Calculated properties

triclinic Mn13Ba8Ge3O40 (space group P-1)
functional: r2SCAN+U
volume: 12.8 A^3/atom

orthorhombic BePt2 (space group Cmcm)
functional: r2SCAN meta-GGA
volume: 12.9 A^3/atom

cubic IrLaSi (space group P213)
functional: DFT (PBE)
volume: 22.1 A^3/atom
expt.: volume 21.47 Å³/atom (diffraction)

tetragonal K4OBr2 (space group I4/mmm)
functional: r2SCAN meta-GGA
volume: 31.2 A^3/atom
expt.: volume 31.25 Å³/atom (diffraction)

rhombohedral Fe2Pr5B6 (space group R-3m), nonmagnetic calculation
functional: DFT (PBE)
volume: 16.7 A^3/atom

orthorhombic Al2BaSe2S2 (space group Fddd)
functional: HSE06 hybrid DFT
volume: 27.2 A^3/atom

rhombohedral Fe2CoGeO6 (space group R3)
functional: r2SCAN+U
volume: 9.9 A^3/atom

trigonal AlBaLiF6 (space group P-31c)
functional: r2SCAN meta-GGA
volume: 14.0 A^3/atom
expt.: AlBaLiF6 (P21/c): volume 12.84 Å³/atom (296 K, diffraction)

tetragonal W2Co2Sr3O12 (space group P-4m2)
functional: r2SCAN meta-GGA
volume: 11.7 A^3/atom

rhombohedral Tl2PbSe2O8 (space group R-3m)
functional: r2SCAN meta-GGA
volume: 16.5 A^3/atom

LiThTl (space group P63/mmc)
functional: DFT (PBE)
volume: 25.1 A^3/atom

tetragonal Ni3Zr2Hf4 (space group I4/mcm)
functional: DFT (PBE)
volume: 18.2 A^3/atom

3R graphite (carbon)
functional: r2SCAN+rVV10
volume: 8.7 A^3/atom
expt.: volume 8.74 Å³/atom (diffraction)

monoclinic cobalt metavanadate (space group C2/c)
functional: r2SCAN+U
volume: 13.3 A^3/atom
expt.: CoV2O6 (C2): volume 11.12 Å³/atom (diffraction)

rhombohedral manganese(III) oxide (space group R-3)
functional: r2SCAN+U+rVV10
volume: 10.2 A^3/atom
expt.: Mn2O3 (Ia-3): volume 10.45 Å³/atom (diffraction)

AgCoP2Se6 (space group C2/c)
functional: r2SCAN+rVV10
volume: 23.2 A^3/atom

cubic VCaRb2F6 (space group Fm-3m)
functional: r2SCAN+U
volume: 16.0 A^3/atom

hexagonal lanthanum bromide (space group P63/mmc)
functional: r2SCAN+D4
volume: 41.3 A^3/atom
expt.: LaBr3 (P63/m): volume 30.98 Å³/atom (diffraction)

monoclinic HfCs2Te3 (space group C2/c)
functional: DFT (PBE)
volume: 46.6 A^3/atom

monoclinic Mn2KO4 (space group P21)
functional: r2SCAN+U
volume: 17.7 A^3/atom

monoclinic GaFeLi2O4 (space group Pc)
functional: r2SCAN+U
volume: 10.9 A^3/atom

NaEr(SO4)2 (space group P21/m)
functional: r2SCAN0
volume: 12.3 A^3/atom
expt.: volume 12.70 Å³/atom (diffraction)

rhombohedral SrLi4As2 (space group R-3m)
functional: r2SCAN meta-GGA
volume: 19.2 A^3/atom

Cs2Np2F11 (space group Cm)
functional: r2SCAN meta-GGA
volume: 19.1 A^3/atom